r2SCAN+U run on Ba4CoRe2O12 (R-3m) finished: magnetisation = 0.13 T; vs experiment: saturation moment per atom 0.08421 μB (powder, 1.8 K, SQUID saturation magnetization)
r2SCAN+rVV10 run on cubic Fr₂LiEuAt₆ (Fm3̄m) finished: magnetisation = 0.15 T, spin polarisation at Fermi level = 76 %
r2SCAN+U run on tetragonal NaTl₂TiF₆ (I4/mmm) finished: magnetisation = 0.075 T
DFT (r2SCAN) run on monoclinic NaEuPS₄ (P2₁/m) finished: magnetisation = 0.48 T